formula & space group & case & functional & remark & result & lab value \\
\hline
HfCoIr2Si4 & Pm & (001) in-plane biaxial strain of +3% & PBEsol & - & lattice constant a 5.655 Å; lattice constant b 3.782 Å; lattice constant c 5.562 Å; density 10.45 g/cm³; mean distance to the nearest neighbour 2.367 Å; shortest distance from Co to its first shell of neighbours 2.238 Å & - \\
RhCo & R-3m & - & LAK & - & density of states within about 0.2 eV of the Fermi level 0.842 states/eV per atom; mean Fermi velocity 4.814 10⁵ m/s; spin polarisation near the Fermi level -58.73 %; largest spin moment on one atom 2.200 μB & - \\
chalcopyrite MgSiN2 & I-42d & +1.6% uniaxial strain along [001] & PBE & - & volume 10.9 Å³/atom & - \\
stannite-type Cu2MnSnS4 & - & (100) in-plane biaxial strain of +0.75% & PET-OMat-S (machine-learned potential) & - & volume 20.7 Å³/atom & - \\
MgZn5O6 & P31m & (10-10) in-plane biaxial strain of +1% & PBEsol & - & energy relative to the unstrained cell 1.245 meV/atom; mean in-plane stress, positive in tension 1.847 GPa & - \\
ordered W0.75Mo0.25O3 & Pmm2 & (100) in-plane biaxial strain of +0.75% & HSE06@PBE & - & computed smallest direct gap 2.000 eV & - \\
Fe3CoB4 & Pm & - & TPSS & - & net moment 0.48 μB/atom & - \\
Au3NbSe3S & R3m & - & PBE & - & computed smallest direct gap 0.961 eV & - \\
SnHf3O8 & P3m1 & - & HSE06@PBE & - & computed band gap 5.63 eV & - \\
rutile SnO2 & P42/mnm & -3% uniaxial strain along [001], other dimensions held & PBEsol & without LO-TO splitting & top optical phonon 768 cm-1 & unstrained SnO2 (rutile, P42/mnm): highest zone-centre phonon 776 cm⁻¹ (single crystal, B2g, Raman) \\
Sr4As2O & I4/mmm & - & MACE-MPA-0 (machine-learned potential) & - & energy of formation -1.65 eV/atom & - \\
GaAl2BN4 & P3m1 & - & PET-OMAD-S (machine-learned potential) & - & lowest optical phonon at the zone centre (negative if imaginary) 125.6 cm⁻¹ & - \\
ordered W0.5Mo0.5SSe & P3m1 & (0001) in-plane biaxial strain of -1.2% & HSE06@PBE & - & computed band gap 0.87 eV & W0.5Mo0.5SSe (alloy, P63/mmc): optical gap 1.74 eV (nanostructure, UV-Vis absorbance) \\
WMoS4 & P-6m2 & +4.5% biaxial strain in the (0001) plane, other dimensions held & PBE+D3(BJ) & - & energy relative to the unstrained cell 58.53 meV/atom; mean in-plane stress, positive in tension 11.19 GPa & - \\
Ni4AuCuSn2 & R-3m & -1.5% axial strain in the [11-20] direction & LDA & - & density of states within about 0.2 eV of the Fermi level 0.488 states/eV per atom; energy relative to the unstrained cell 0.310 meV/atom; uniaxial stress, positive in tension -0.282 GPa & - \\
GaAl2P3 & P3m1 & - & LDA & - & volume 19.9 Å³/atom & - \\
rock-salt LaAs & Fm-3m & +4.5% biaxial strain in the (001) plane & revPBE & - & computed band gap 0.00 eV & - \\
WZ InP & - & (11-20) in-plane biaxial strain of -3% & PBEsol & - & lattice constant a 4.081 Å; lattice constant c 6.599 Å; density 4.952 g/cm³; mean distance to the nearest neighbour 2.505 Å; shortest distance from P to its first shell of neighbours 2.505 Å; longest distance from P to its first shell of neighbours 2.526 Å & InP (P63mc): a = 4.142, c = 6.801 Å (nanostructure, X-ray diffraction); unstrained InP (F-43m): density 4.78 g/cm³ (single crystal, 298 K) \\
Ti2NBr & Pmm2 & (001) in-plane biaxial strain of +1.5% & PBE & - & volume 14.6 Å³/atom & - \\
TiNbO4 & I-4m2 & - & r²SCAN & doubtful: it includes the strain energy of another functional's geometry & energy of formation -2.96 eV/atom & - \\
ordered BaZr0.5Ti0.5O3 & P4/mmm & - & HSEsol & - & computed band gap 3.75 eV & BaZr0.5Ti0.5O3 (alloy, Pm-3m): band gap 3.3 eV (diffuse reflectance) \\
Re2ZnAl & P4/mmm & - & SevenNet-l3i5 (machine-learned potential) & - & elastic constant C11 288.1 GPa; elastic constant C12 281.9 GPa; elastic constant C13 170.9 GPa; elastic constant C33 311.2 GPa; elastic constant C44 25.58 GPa & - \\
CrWN2 & P-62m & - & PBE & - & computed band gap 0.00 eV & - \\
Ni3In2Bi2 & C2/m & - & PBEsol & - & density of states within about 0.2 eV of the Fermi level 0.516 states/eV per atom & - \\